We ran rVV10 on TaWSe2Te2 [P3m1] (-1% biaxial strain in the (0001) plane) and found that its lowest optical phonon frequency at Γ (imaginary shown as negative) is 18.38 1/cm. When In3PAsN [Imm2] is calculated with r²SCAN50, the calculated Eg^dir is 2.060 eV. We ran AM05 on Rh3HfB [Pm-3m] and found that its lowest optical phonon frequency at Γ (imaginary shown as negative) is 107.9 1/cm. When TaNb2HfC4 [P2/m] is calculated with PET-OMat-S (machine-learned potential), the formation enthalpy is -0.70 eV atom⁻¹. When D03 GaFe3 (+4.5% shear strain between [001] and [110]) is calculated with SevenNet-l3i5 (machine-learned potential), the strain energy per atom is 6.686 meV per atom and the shear stress σs is 4.103 GPa. When Cd2HgSSe2 [Cmc21] is calculated with TASK, the directional harmonic mean hole mass ⟨1/mh*⟩⁻¹ is 0.359 mₑ. When V2TaSi6 [C222] is calculated with HISS, the density of states within about 0.2 eV of the Fermi energy is 0.295 states/eV per atom. When InTlCuAgTe4 [I-4] is calculated with PET-OMat-S (machine-learned potential), the Hill-averaged shear modulus GH is 14.67 GPa, the Young's modulus E in the Hill approximation is 38.84 GPa, the elastic modulus C11 is 49.74 GPa, the elastic modulus C12 is 31.38 GPa, the elastic modulus C13 is 30.72 GPa and the elastic modulus C33 is 45.72 GPa. When Ga4InP4Sb [R3m] (on the lattice of InGa4As4Sb) is calculated with HSE06 hybrid DFT (remark: doubtful), the calculated Eg^dir is 0.212 eV. We ran rSCAN on Pd [Fm-3m] (-1.6% uniaxial strain along [111]) and found that its V/N is 14.9 Å³ per atom. As measured, unstrained Pd (Fm-3m) has a volume of 14.71 Å³/atom (diffraction). We ran r2SCAN meta-GGA on YSF (yttrium fluorosulfide) [P-6m2] and found that its V/N is 16.9 Å³ per atom. When YSF (P63/mmc) is measured, the volume is 19.75 Å³/atom (diffraction). We ran DFT (PBEsol) on Ga2Zn3O6 [R3m] and found that its elastic modulus C13 is 111.2 GPa, its elastic modulus C33 is 282.8 GPa, its elastic modulus C44 is 46.96 GPa, its Poisson's ratio from the Hill-averaged bulk and shear moduli is 0.368, its longitudinal acoustic velocity (polycrystalline average) is 6.311 km/s and its polycrystalline transverse sound velocity is 2.885 km/s. When PbNa2GeS4 [I-42m] is calculated with DFT (PBEsol), the average ε∞ is 6.526, the directionally averaged long-wavelength refractive index is 2.555 and the extraordinary minus ordinary refractive index is 0.444. When orthorhombic zirconium molybdate (+2% uniaxial strain along [010], other dimensions held) is calculated with r2SCAN meta-GGA, the lowest optical phonon frequency at Γ (imaginary shown as negative) is 37.41 1/cm, the average ε∞ is 3.404 and the directionally averaged long-wavelength refractive index is 1.845. We ran PBEsol+D3 on MgBa2F6 [I4/mmm] (-0.75% biaxial strain in the (001) plane) and found that its calculated Eg^dir is 6.762 eV. When Zn2SiO4 (zinc silicate) [I-42m] is calculated with PET-OMat-S (machine-learned potential), the V/N is 12.8 Å³ per atom. In experiments on Zn2SiO4 (R-3), the volume is 12.46 Å³/atom (diffraction).